## Sr2CdO3 (space group P-3m1, No. 164)
DFT-r2SCAN results
volume: 15.7 Å³/atom

## LaPd4Ag2 (space group I4/mmm)
LDA+SOC results
density of states within about 0.2 eV of the Fermi level: 0.426 states/eV per atom

## germania (space group Pna2_1, No. 33), -0.5% uniaxial strain along [100]
DFT-PBEsol results
static dielectric constant: 5.5
experiment: unstrained GeO2 (phase not stated): static permittivity = 7.44 (in the basal plane, 298 K, infrared)

## MoSiB4 (space group P6/mmm)
WC results
density of states within about 0.2 eV of the Fermi level: 0.491 states/eV per atom

## WPd3 (space group I4/mmm), at 5 GPa
DFT-HSE06 results
calculated band gap: 0.00 eV

## LaSc2In3N6 (space group P3m1, No. 156)
DSH results
calculated smallest direct gap: 1.990 eV

## InBiSbTe (space group P-1, No. 2)
DFT-HSE06 results
density of states within about 0.4 eV of the Fermi level: 0.261 states/eV per atom

## PbB2HfSe6 (space group R-3, No. 148)
MACE-MPA-0 (machine-learned potential) results
elastic constant C44: 14.03 GPa
Poisson's ratio (Hill average): 0.330
longitudinal speed of sound in a polycrystal: 3.337 km/s
transverse speed of sound in a polycrystal: 1.680 km/s
elastic Debye temperature: 189.9 K

## BaMgTl3 (space group I-4m2, No. 119)
DFT-r2SCAN results
remark: without LO-TO splitting
highest zone-center phonon frequency: 164 cm-1

## VW (space group Fd-3m, No. 227), +1.5% biaxial strain in the (111) plane, other dimensions held
LDA (VWN) results
density of states within about 0.2 eV of the Fermi level: 0.934 states/eV per atom
mean Fermi velocity: 4.991 10⁵ m/s

## InS (space group C2/m)
r²SCAN+D3(BJ) results
lattice constant a: 6.716 Å
lattice constant b: 3.878 Å
lattice constant c: 8.444 Å
density: 4.600 g/cm³
mean distance to the nearest neighbour: 2.522 Å
mean distance from S to its 3 nearest neighbours: 2.522 Å
experiment: InS (orthorhombic, Pnnm): density = 5.2 g/cm³ (298 K)

## Nb5Al3 (space group Cmmm, No. 65)
DFT-HSE06 results
lowest optical phonon at the zone centre (negative if imaginary): 146.7 cm⁻¹

## Mg4ZnCu3 (space group P4/mmm, No. 123)
DFT-r2SCAN results
formation energy: -0.06 eV/atom

## ZrTiSn (space group P4/nmm)
DFT-PBEsol results
elastic constant C33: 213.3 GPa
elastic constant C44: 55.23 GPa
Drude plasma energy (mean over directions): 3.509 eV
Drude plasma energy (in the basal plane): 4.039 eV
Drude plasma energy (along c): 2.076 eV
resistivity times mean free path, ρλ (mean over directions): 13.61 10⁻¹⁶ Ω m²

## TlScF6 (space group R-3, No. 148), at 5 GPa
HISS results
calculated band gap: 7.36 eV

## TiNbGe (space group P-62m, No. 189)
PET-OMAD-S (machine-learned potential) results
volume: 16.1 Å³/atom

## CdZn4S5 (space group R3m, No. 160)
DFT-PBEsol results
calculated band gap: 1.55 eV
experiment: CdZn4S5 (alloy, F-43m): band gap = 3.25 eV (film, 190 nm, optical absorption)

## cobalt aluminide (space group Pmmn, No. 59)
DFT-HSE06 results
remark: doubtful: it relaxed to a cell whose proportions differ from the given one's by over 8%
density of states within about 0.2 eV of the Fermi level: 0.229 states/eV per atom
spin polarisation near the Fermi level: -33.66 %
largest spin moment on one atom: 1.839 μB

## CaCu2O3 (space group Cmmm)
DFT-PBEsol results
volume: 11.7 Å³/atom

## ZnMg3SeTeS2 (space group Pmm2, No. 25)
DFT-PBEsol results
volume: 24.8 Å³/atom

## YScF6 (space group Fm-3m, No. 225)
r²SCAN+D3(BJ)-ATM results
remark: doubtful
mean electron effective mass: 2.09 m_e

## omega-phase titanium
SG4 results
remark: doubtful: the average over energy may be far from the value at the Fermi level itself, and can even change the other way
density of states within about 0.2 eV of the Fermi level: 0.976 states/eV per atom

## Mg2SiSe4 (space group Fd-3m, No. 227)
optB88-vdW results
remark: without LO-TO splitting
highest zone-center phonon frequency: 374 cm-1

## AcRhH6 (space group R-3m, No. 166)
PBEsol+SOC results
remark: doubtful: it includes the strain energy of another functional's geometry
formation energy: -0.52 eV/atom